First-principles data

At the BEEF-vdW level, antimony substituting for germanium ($\mathrm{Sb_{Ge}}$) in YPdZnGe$_2$ [I$\bar{4}$m2, no. 119] (1 in 10) shows an average DOS within approximately ±0.4 eV of the Fermi level of 0.280 states/eV per atom. According to r2SCAN+SOC, aluminum substituting for tin ($\mathrm{Al_{Sn}}$) (next to 6 Nb and 6 Sn) in Nb$_3$TiC$_2$Sn$_2$ [P3m1, no. 156] (1 in 8) has an average DOS within approximately ±0.4 eV of the Fermi level of 0.505 states/eV per atom. At the DFT (PBEsol) level, Mg$_5$Pt$_6$In [Immm, no. 71] shows an average DOS within approximately ±0.4 eV of the Fermi level of 0.223 states/eV per atom, a modulus of rigidity (Hill average) of 70.93 GPa, a Young's modulus (Voigt–Reuss–Hill average) of 182.9 GPa, a polycrystalline Poisson's ratio ν (Hill average) of 0.289, a longitudinal wave speed c$_L$ in a polycrystal of 4.387 km/s and a transverse acoustic velocity v$_T$ in polycrystalline form of 2.389 km/s. At the DFT-LDA level, bismuth substituting for palladium ($\mathrm{Bi_{Pd}}$) in PdNiGe [P4/nmm, no. 129] (1 in 8) shows an average DOS within approximately ±0.4 eV of the Fermi level of 0.409 states/eV per atom. At the DFT (PBEsol) level, bismuth substituting for antimony ($\mathrm{Bi_{Sb}}$) in CsNaCd$_2$Sb$_2$ [P$\bar{3}$m1, no. 164] (1 in 8) shows an average DOS within approximately ±0.4 eV of the Fermi level of 0.129 states/eV per atom. According to HSE06 hybrid DFT, a neutral Co-on-Si antisite (site 3 of 5) in CoNi4Si10 [C2/m] (45-atom cell) has an average DOS within approximately ±0.4 eV of the Fermi level of 0.169 states/eV per atom, an electron spin polarization in an energy window around E$_F$ of -1.36 %, a total spin moment per cell of 2.136 μ_B and a largest atomic spin magnetic moment of 1.915 μ_B. According to DFT (PBEsol), a neutral interstitial oxygen atom ($\mathrm{O_{i}}$) in HfTi$_3$C$_2$N$_2$ [R$\bar{3}$m, no. 166] (32-atom cell) has an average DOS within approximately ±0.4 eV of the Fermi level of 0.310 states/eV per atom. According to r2SCAN meta-GGA, hafnium substituting for niobium ($\mathrm{Hf_{Nb}}$) (3-fold site) in Nb$_3$GaC$_2$ [P6$_3$/mmc, no. 194] (1 in 24) has an average DOS within approximately ±0.4 eV of the Fermi level of 0.304 states/eV per atom. According to HSE06 hybrid DFT, tin substituting for germanium ($\mathrm{Sn_{Ge}}$) (site 1 of 3) in Ca$_2$Ir$_3$NiGe$_4$ [C222, no. 21] (1 in 12) has an average DOS within approximately ±0.4 eV of the Fermi level of 0.440 states/eV per atom. At the DFT-LDA level, IrRhZnAl [F$\bar{4}$3m, no. 216] shows an average DOS within approximately ±0.4 eV of the Fermi level of 0.308 states/eV per atom. According to DFT (PBEsol), ordered Ta$_{0.5}$Nb$_{2.5}$Cd$_2$ [Cmmm, no. 65] has an average DOS within approximately ±0.4 eV of the Fermi level of 0.648 states/eV per atom and an energy of mixing ΔE$_{mix}$ (reference states: Ta$_3$Cd$_2$ and Nb$_3$Cd$_2$, both in space group I4/mmm) of -2.735 meV/atom. According to DFT-LDA, Sc$_8$C$_2$O [C2/m, no. 12] has an average DOS within approximately ±0.4 eV of the Fermi level of 1.084 states/eV per atom. According to r2SCAN+rVV10, Co$_2$B [I4/mcm, no. 140] has an average DOS within approximately ±0.4 eV of the Fermi level of 0.644 states/eV per atom, an electron spin polarization in an energy window around E$_F$ of -60.41 % and a largest atomic spin magnetic moment of 1.444 μ_B. As measured, it has an ordered moment of 0.81 μB (single crystal, for Co, magnetometry). According to DFT-LDA, Sn substituting for In in Ni3In [Pm-3m] (1 in 8) has an average DOS within approximately ±0.4 eV of the Fermi level of 1.268 states/eV per atom, an electron spin polarization in an energy window around E$_F$ of -7.15 %, a total spin moment per cell of 1.664 μ_B and a largest atomic spin magnetic moment of 0.077 μ_B. At the r2SCAN+SOC level, Sr$_2$RhAgN [P4/mmm, no. 123] shows an average DOS within approximately ±0.4 eV of the Fermi level of 0.381 states/eV per atom. At the BEEF-vdW level, SnGe4Si [Pm] shows an average DOS within approximately ±0.4 eV of the Fermi level of 0.060 states/eV per atom. At the HSE06 hybrid DFT level, Fe substituting for Ni in NiZnGa [P42/mmc] (12.5% Fe) shows an average DOS within approximately ±0.4 eV of the Fermi level of 0.285 states/eV per atom. According to r2SCAN+SOC, Pd3S [Cmcm] has an average DOS within approximately ±0.4 eV of the Fermi level of 0.504 states/eV per atom. At the HSE06+D3(BJ) level, Hf2TaSe4Te2 [P3m1] shows an average DOS within approximately ±0.4 eV of the Fermi level of 0.267 states/eV per atom. At the HSE06 hybrid DFT level, Co$_3$Ga$_2$Ge$_2$ [C2/m, no. 12] shows an average DOS within approximately ±0.4 eV of the Fermi level of 0.305 states/eV per atom. According to HSE06 hybrid DFT, tin substituting for indium ($\mathrm{Sn_{In}}$) (site 7 of 7) in In$_7$AsSb$_6$ [Cm, no. 8] (1 in 21) has an average DOS within approximately ±0.4 eV of the Fermi level of 0.099 states/eV per atom. At the r2SCAN+SOC level, copper substituting for magnesium ($\mathrm{Cu_{Mg}}$) in Mg$_3$RhPd$_2$Ga$_3$ [P$\bar{6}$2m, no. 189] (1 in 9) shows an average DOS within approximately ±0.4 eV of the Fermi level of 0.394 states/eV per atom. At the HSE06 hybrid DFT level, Yb$_2$Ni$_4$AsP$_3$ [Amm2, no. 38] shows an average DOS within approximately ±0.4 eV of the Fermi level of 0.347 states/eV per atom and an energy of mixing ΔE$_{mix}$ (reference states: YbNi$_2$P$_2$ and YbNi$_2$As$_2$, both in space group I4/mmm) of 4.351 meV/atom. According to DFT (PBEsol), Sc$_2$RhGa$_8$ [P4/mmm, no. 123] (remark: doubtful: it relaxed to a cell whose proportions differ from the given one's by over 8%) has an average DOS within approximately ±0.4 eV of the Fermi level of 0.330 states/eV per atom.